DFT results

CInZr2 MAX phase by PET-OMat-S (machine-learned potential) => V/N 18.5 Å^3/atom
rhombohedral CNNbTa (R3m), -1% equibiaxial strain in (0001) by MACE-MPA-0 (machine-learned potential) => V/N 11.1 Å^3/atom
cubic Cs2F6Ge (Fm-3m) by r2SCAN+D3(BJ) => V/N 19.7 Å^3/atom; vs experiment: volume = 20.18 Å³/atom (diffraction)
tetragonal CuLaO6Ti2 (P4/mmm) by PBEsol => average electron effective mass 0.57 m0
tetragonal CdMgTe4Zn2 (P-4m2) by PBE+D3 => directionally averaged hole effective mass (harmonic mean) 0.251 m0
hexagonal RuSiZr (P-62m), +1% equibiaxial strain in (11-20) by PET-MAD-S 1.6 (machine-learned potential) => V/N 16.1 Å^3/atom; vs experiment: unstrained RuSiZr (P-62m): volume = 15.78 Å³/atom (diffraction)
tetragonal BiO6ScSr2 (P4/mmm) by HSE06 (remark: doubtful: the step to a band edge, which was taken from another method's bands, may not hold here) => calculated direct gap Eg,dir 1.058 eV
monoclinic CN2NbTa2 (Pm), uniaxially strained by +0.75% along [010] by MACE-MPA-0 (machine-learned potential) => V/N 11.7 Å^3/atom
Cd6ZnS7 (I-4m2), -3% biaxial strain in the (110) plane, other dimensions held by PET-OMat-S+D3(BJ) (machine-learned potential) => energy difference ΔE with respect to the unstrained lattice 19.00 meV per atom, avg. in-plane stress (+ = tension) -4.458 GPa
ZrWB4 (P-6m2) by WC => density of electronic states g(E) within roughly 0.4 eV on either side of the Fermi level 0.192 states/eV per atom
Ge3As4 (P31c) by MACE-MPA-0 (machine-learned potential) => bulk modulus B0 39 GPa
TmNi9Si2 (I41/amd) by PBE => lattice parameter a 9.731 Å, cell length c 6.130 Å
tetragonal O2Se (P41212) by PBEsol => density 4.383 g/cm³, ⟨dNN⟩ 1.701 Å, lattice parameter a 4.909 Å, cell length c 6.976 Å, average distance from the Se site to its 4 nearest neighbors 1.913 Å; vs experiment: O2Se (selenolite, P42/mbc): density = 4.16 g/cm³ (calculated from X-ray cell)
monoclinic BaS2 (C2/c) by AM05 => average electron effective mass 0.42 m0
wurtzite CdS (P63mc), +1% uniaxial strain along [11-20] by PBEsol => average lateral strain -0.369 %
monoclinic MgO6Si2Zn (C2/c) by r2SCAN => V/N 10.9 Å^3/atom